First-principles data

[GW (G₀W₀@PBE)] N3Cl (Cmc21), at 8 GPa: computed minimum direct band gap = 4.471 eV
[rVV10] monoclinic N2S3O2 (C2/c): computed energy band gap = 1.37 eV
[PET-MAD-S 1.6 (machine-learned potential)] tetragonal InZn2MgCa (I-4m2), at the lattice parameters of CaMgZn2Al: lowest ω_opt(Γ) (< 0 if imaginary) = 106.8 cm^-1
[MACE-MPA-0 (machine-learned potential)] orthorhombic NiNbTa (Cmmm): Voigt–Reuss–Hill shear modulus = 39.20 GPa, E_Hill = 110.2 GPa, largest normal-mode wavenumber at the simulation cell's Brillouin-zone center = 170.5 cm^-1, Poisson's ratio ν_H in the Hill approximation = 0.405, polycrystalline longitudinal sound velocity = 4.580 km/s, transverse elastic wave velocity in the polycrystal = 1.830 km/s
[HSE06] zincblende cupric oxide, -2.4% uniaxial deformation along [110]: volume = 11.3 Å³ per atom; vs lab value: unstrained CuO (C2/c): volume 10.13 Å³/atom (diffraction)
[revPBE0+SOC] wolframite-type scandium tantalate, +2% uniaxial deformation along [100]: computed minimum direct band gap = 6.585 eV
[PBEsol] cubic Sc3CaN (Pm-3m) (remark: without LO-TO splitting): top zone-centre optical mode = 313 cm^-1
[PBEsol] LaAg3Ga (I4mm): lowest ω_opt(Γ) (< 0 if imaginary) = 75.85 cm^-1, phonon-limited basal-plane resistivity at 300 K = 33.29 uOhm cm, e-ph resistivity at 300 K (I ∥ c) = 30.27 uOhm cm, λ_ep = 0.591, electron mean free path λ (300 K) = 4.080 nm
[PBEsol] chalcopyrite CuBS2: computed energy band gap = 1.63 eV; vs lab value: band gap 3.61 eV (powder, UV-Vis diffuse reflectance)
[HSE06] tetragonal Pt3BaP (P4mm) (remark: doubtful: it relaxed to a cell whose proportions differ from the given one's by over 8%): lowest ω_opt(Γ) (< 0 if imaginary) = 50.48 cm^-1
[PBEsol] tetragonal Ga5SbAs4 (I-4m2): lowest ω_opt(Γ) (< 0 if imaginary) = 48.21 cm^-1
[LDA] Hf2Mn3Ga (R-3m), +1% biaxial strain in the (0001) plane: DOS near E_F (about ±0.2 eV) = 1.049 states/eV per atom, strain energy per atom = 3.049 meV/atom, half-trace of the in-plane stress tensor (compression negative) = 3.748 GPa
[PBEsol] rhombohedral NiCu2Ir2 (R-3m): DOS near E_F (about ±0.2 eV) = 0.919 states/eV per atom, maximum site-projected spin moment = 0.068 μ_B
[r²SCAN] trigonal Cu2La6SiGeSe14 (P3): volume = 25.8 Å³ per atom
[MACE-MPA-0+D3(BJ) (machine-learned potential)] Ca6S5 (C2/m): bulk modulus B = 50 GPa
[HSEsol] hexagonal aluminum antimonide (P6_3/mmc), +2% isotropic strain within the (0001) plane (remark: doubtful): strain energy per atom = 5.764 meV/atom
[r²SCAN] tetragonal Pt3CaSi (I4mm): volume = 17.8 Å³ per atom
[r²SCAN] titanium dioxide-B, +1% uniaxial deformation along [010]: lowest ω_opt(Γ) (< 0 if imaginary) = 115.5 cm^-1, mean electronic dielectric constant ε_∞ = 5.545, polarization-averaged long-wavelength refractive index = 2.355; vs lab value: unstrained TiO2 (anatase, I41/amd): refractive index 2.55 (powder); unstrained TiO2 (rutile, P42/mnm): electronic permittivity 7.3 (square of refractive index)
[optPBE-vdW] tetragonal CaMgGe2P4 (I-4): volume = 23.7 Å³ per atom
[PBEsol] trigonal PdLiKCl6 (P312), -0.8% isotropic strain within the (11-20) plane: strain energy per atom = 0.243 meV/atom, half-trace of the in-plane stress tensor (compression negative) = -0.184 GPa
[PBEsol] MgMoN2 (P63/mmc), -1.5% biaxial strain in the (10-10) plane: strain energy per atom = 8.546 meV/atom, half-trace of the in-plane stress tensor (compression negative) = -9.296 GPa
[AM05] trigonal Hg3Mg3Se5Te (P3m1): ΔH_f = -0.67 eV per atom
[r²SCAN] wurtzite zinc selenide (P6_3mc), +2% isotropic strain within the (11-20) plane: strain energy per atom = 6.642 meV/atom, half-trace of the in-plane stress tensor (compression negative) = 2.403 GPa
[LDA] CsRbK2Zn2O4 (Amm2): effective mass of electrons = 0.61 m₀